First-principles data

Compound; Space group; System; Method; Result; observed
Rh4IrGe3; Pbam; -; a learned potential, at 300 K with vibrations, on a structure that the potential relaxed and DFT didn't; volume at 300 K with vibrations by a learned potential 14.00 Å³ per atom; -
Tl5O2Cl; Pm; -; DFT-HSE06; net moment 0.00 μB/atom; -
ThSn2O6; P-31m; -; DFT-r2SCAN; "density 7.50 g/cm³; energy above competing phases 76 meV/atom; cohesive energy 5.85 eV/atom"; -
KSmO2; R-3m; -; DFT-r2SCAN; energy of formation -2.92 eV/atom; -
GaSnO(BO3); P1; -; r²SCAN+rVV10; net moment 0.00 μB/atom; -
TiGe2TeF6; P1; -; r²SCAN+rVV10; "density 3.95 g/cm³; energy above competing phases 90 meV/atom; cohesive energy 4.50 eV/atom"; -
ScTi3CN3; Pm-3m; -; phonons alone in r²SCAN, at 300 K; mean free path of electrons at 300 K in r2SCAN 6.5 nm; -
LiBiI; R-3m; -; r²SCAN+rVV10; net moment 0.00 μB/atom; -
FrLaO2; P63/mmc; -; DFT-r2SCAN; "density 7.48 g/cm³; energy above competing phases -32 meV/atom"; -
LaIrC2; Amm2; -; DFT-r2SCAN; volume 15.2 Å³/atom; -
ReOsB4; P-6m2; -; DFT (LDA); "depth of absorption at 30.4 nm by TDDFT 32.3 nm; depth of absorption at 58.4 nm by TDDFT 5.5 nm; reflectance at 30.4 nm by TDDFT 1.19 %; reflectance at 58.4 nm by TDDFT 42.9 %"; -
HgBi; P4/mmm; spin polarisation off; r²SCAN+rVV10; volume 27.3 Å³/atom; -
PoS2; P-3m1; -; r²SCAN+D4; volume 26.4 Å³/atom; -
sodium antimony disulfide (NaSbS2); P4122; -; DFT-HSE06; volume 24.4 Å³/atom; NaSbS2 (P-1): volume 23.95 Å³/atom (diffraction)
Pd2GeAs; P-6m2; -; DFT-r2SCAN; net moment 0.00 μB/atom; -
LuMnFe2Be2; Cmmm; -; DFT-PBE; "largest atomic moment 2.25 μB; magnetisation 0.70 T; size of the spin polarisation at Fermi level 12 %; lead of parallel spins over the best other order 6 meV per magnetic atom"; -
SrVO2N; P4mm; -; DFT-r2SCAN; "electronic permittivity 5.85; lowest optical vibration at Γ 141 cm⁻¹; highest vibration at Γ, with the longitudinal shift 1056 cm⁻¹; lowest polar vibration 141 cm⁻¹; static birefringence 5.94"; -
PdSbI; P213; -; DFT-r2SCAN; "density 7.44 g/cm³; energy above competing phases 282 meV/atom; cohesive energy 2.77 eV/atom; states at Fermi level 0.67 per eV per atom"; -
CuHgSI; Pna21; -; DFT-HSE06; "computed least direct gap 1.75 eV; density 6.49 g/cm³; energy above competing phases -19 meV/atom"; CuHgSI (orthorhombic, low-temperature): density 6.71 g/cm³
strontium bromate (Sr(BrO3)2); Fdd2; -; G0W0@r²SCAN (with r²SCAN's spin-orbit coupling added); "computed least direct gap by G0W0 with spin-orbit coupling 7.62 eV; computed excess of the least direct gap over the band gap by G0W0 with spin-orbit coupling 0.14 eV"; -
Ti4NiH5; I-4m2; -; DFT-r2SCAN; energy of formation -0.45 eV/atom; -
chromium oxide hydroxide (CrO(OH)); Cmc21; -; r²SCAN+rVV10; "density 4.05 g/cm³; energy above competing phases 21 meV/atom; cohesive energy 4.91 eV/atom"; CrO(OH) (bracewellite, Pnma): density 4.286 g/cm³ (X-ray density)
TlZnMoO4(OH); C2/m; -; r²SCAN+rVV10; energy of formation -1.64 eV/atom; -
CsLiTiSe3; Cmcm; spin polarisation off; r²SCAN+rVV10; energy of formation -1.38 eV/atom; -
RhReSb2Te2; P21; -; DFT-r2SCAN; "density 9.47 g/cm³; energy above competing phases 129 meV/atom; cohesive energy 4.00 eV/atom"; -
gittinsite (CaZrSi2O7); -; -; DFT-r2SCAN; static permittivity 11.1; -
LiAlSiS4; I-4; -; DFT-HSE06; computed least direct gap 4.68 eV; -
KAg3S2; Fd-3m; -; DFT-HSE06; computed band gap 2.34 eV; -
YBiCI2; P3m1; -; r²SCAN+D4; net moment 0.00 μB/atom; -
cubic zirconium dioxide; Fm-3m; -; DD-r²SCANH with spin-orbit coupling; computed band gap 5.58 eV; band gap 5.8 eV (cubic fluorite, indirect)
rock-salt barium monoxide; Fm-3m; gap: HSE06, wavelength: 589, thickness: 500; an independent-particle absorption spectrum (r²SCAN+rVV10, shifted to HSE06's gap); "computed height of the onset of absorption above the band gap 0.26 eV; refractive index at 589 nm 1.97; birefringence at 589 nm 0.000"; refractive index 1.98 (at 589 nm, made by fusion)
NbPtGe; Pnma; -; PET-OMAD, quasi-harmonic to first order (on a structure that the potential relaxed and DFT didn't); "mean linear thermal expansion at 300 K by a learned potential 11.2 10⁻⁶/K; mean Grüneisen parameter at 300 K by a learned potential 2.49; thermal expansion along a at 300 K by a learned potential -19.6 10⁻⁶/K; thermal expansion along b at 300 K by a learned potential 41.4 10⁻⁶/K; thermal expansion along c at 300 K by a learned potential 11.8 10⁻⁶/K"; -